Calculated properties

We ran vdW-DF3-opt1 on orthorhombic MgGeN2 (space group Pna2_1, No. 33) and found that its theoretical max. energy gap near EF is 2.699 eV and its theoretical HOMO-LUMO gap is 2.699 eV. In the lab, MgGeN2 (Pna21) shows a band gap of 4.28 eV (film, optical transmittance). We ran PET-OMAD-S (machine-learned potential) on NaPb4B3N6 (space group Im-3m) and found that its bulk elastic modulus is 77 GPa. We ran r²SCAN+rVV10 on Ta substituting for Mo (site 2 of 2) in Mo2AlC (space group R3m) (1 in 14) and found that its N(E) within ~0.4 eV of EF is 0.544 states/eV per atom. We ran r²SCAN+SOC on strontium at the barium position (SrBa) (8-fold site) in Ba3Zn2Sn2 (space group C2/m, No. 12) (1 in 12) and found that its N(E) within ~0.4 eV of EF is 0.558 states/eV per atom.